Calculated properties

## lanthanum hexaboride (LaB6) (space group Pm-3m, No. 221), (110)-oriented surface, 8.8 Å film
LDA results
calculated E_gap: 0.0 eV

## Ge2Sn (space group P3m1, No. 156)
revTPSS results
remark: doubtful
DOS near EF (about ±0.4 eV): 0.093 states/eV per atom

## GaSc3B2N6 (space group Cm)
PBE results
cell volume per atom: 11 Å^3/atom

## Fe2Pt3Ni (space group P2/m, No. 10)
SevenNet-0 (machine-learned potential) results
cell volume per atom: 14 Å^3/atom

## Ga2AlP3 (space group C2/m, No. 12), carbon at the phosphorus position (next to 2 Al, 1 Ga and 1 P), 16.7% C
PBE results
calculated energy gap between occupied and unoccupied states: 0.000 eV
calculated max. energy gap near EF: 0.200 eV

## Pt2SSe3 (space group P3m1, No. 156), antimony at the sulfur position, 1 in 4
PBE+D3(BJ) results
energy of substitution: 0.1 eV

## Mo2SSe3 (space group P3m1, No. 156)
PBE results
calculated max. energy gap near EF: 0.771 eV
calculated energy gap between occupied and unoccupied states: 0.771 eV

## WMo3N4 (space group P-3m1, No. 164), tantalum at the tungsten position, 1 in 4
LDA results
length of lattice vector a: 2.824 angstrom
lattice parameter c: 11.32 angstrom
mean distance between the dopant and its 6 nearest neighbours: 2.201 angstrom
volume change per atom: 0.364 %

## Cd5S2SeTe2 (space group Cm, No. 8), arsenic at the tellurium position (site 2 of 2), 1 in 6
r2SCAN+rVV10 results
remark: doubtful
cell spin magnetic moment: 0.354 μ_B
maximum site-projected spin moment: 0.072 μ_B

## CoFe, slab cut parallel to the (001) plane, about 8 Å thick ({110} on the underlying cubic axes), with Ru for the outermost Fe
revPBE results
magnetization M: 1.0 μB per atom

## B2NP(11-20) (space group R3m, No. 160), 5.8 Å film
PBEsol results
EA: 4.3 eV

## In5As4Sb (space group R3m, No. 160), iron at the indium position (site 5 of 5), 6.67% Fe
PBE results
remark: doubtful: the moment doesn't fit the electron count, so bands are partly filled on this k-mesh
cell spin magnetic moment: 4.337 μ_B
maximum site-projected spin moment: 3.192 μ_B

## MgZnSe2(11-20) (space group R3m, No. 160), 8.2 Å film
PBE+D2 results
EA: 3.6 eV

## Rb2OsBr6(111) (space group Fm-3m, No. 225), 6.0 Å film
WC results
work function Φ: 4.8 eV

## In2Ga2AlSb5 (space group R3m, No. 160), germanium at the aluminum position, 1 in 4
PET-OMat-S (machine-learned potential) results
energy of substitution: 0.7 eV

## HfZrN2 (space group P4/mmm), As substituting for N (next to 2 Hf and 4 Zr), 1 in 16
PET-OMat-S (machine-learned potential) results
energy of substitution: 4.8 eV

## In3As2Sb (space group I-4m2, No. 119), tin at the antimony position, 1 in 5
r2SCAN results
energy of substitution: 1.1 eV

## Al2PSb (space group R3m), (11-20) surface, 12.4 Å film
r2SCAN results
valence band maximum below the vacuum level: 5.1 eV

## monoclinic ZrO2 (space group P21/c), (001) surface, 10.4 Å film
PBE results
remark: doubtful: it includes the strain energy of another functional's geometry
surface energy: 1.2 J/m²
observed: ZrO2 (monoclinic, P21/c): mean surface energy 1.9 J/m² (surface enthalpy, derived from calorimetric data)

## Al3PAs2 (space group Imm2), neutral As vacancy, 30-atom cell
PBE+D3 results
maximum site-projected spin moment: 0.272 μ_B

## alpha-quartz silicon dioxide (space group P3221, No. 154)
LDA results
calculated minimum direct energy gap: 5.787 eV
observed: SiO2 (P42/mnm): optical gap 8.75 eV (single crystal, 290 K, optical absorption threshold)

## GaAl3O6 (space group R3, No. 146), zinc at the aluminum position (site 1 of 3), 1 in 12
RPBE+D3 results
remark: doubtful: it includes the strain energy of another functional's geometry
energy of substitution: 5.6 eV

## CdSiNSb (space group P3m1), (11-20) surface, 5.9 Å film
r2SCAN results
valence band maximum below the vacuum level: 5.0 eV

## Hf3Zr2N5 (space group R-3m, No. 166), oxygen at the nitrogen position (next to 6 Hf), 20% O
LAK results
DOS near EF (about ±0.4 eV): 0.336 states/eV per atom

## GaAlNP(11-20) (space group P3m1, No. 156), 3.5 Å film
LDA results
remark: doubtful: it includes the strain energy of another functional's geometry
surface energy: 0.5 J/m²

## MnFeNi2(100) (space group I-4m2, No. 119), 3.5 Å film
PBE results
remark: not the ground state
magnetization M: 2.1 μB per atom

## ZrSnTe(100) (space group P4/nmm, No. 129), 6.2 Å film
PBEsol results
work function Φ: 4.3 eV

## half-Heusler TiPtGe
PW91 results
calculated E_gap: 0.9 eV

## sinoite (disilicon dinitride oxide), neutral silicon vacancy, 30-atom cell
PBEsol results
remark: doubtful
maximum site-projected spin moment: 0.613 μ_B

## VFeBi (space group F-43m, No. 216)
r2SCAN+rVV10 results
calculated E_gap: 0.6 eV

## nickel monosilicide (NiSi) (space group Pmmn, No. 59)
r2SCAN results
DOS near EF (about ±0.2 eV): 0.258 states/eV per atom
mean magnitude of the group velocity on the Fermi surface: 6.078 10⁵ m/s

## 9R-zinc(II) sulfide
HSE06 results
calculated E_gap: 3.3 eV
observed: ZnS (cubic, F-43m): band gap 3.8 eV (single crystal)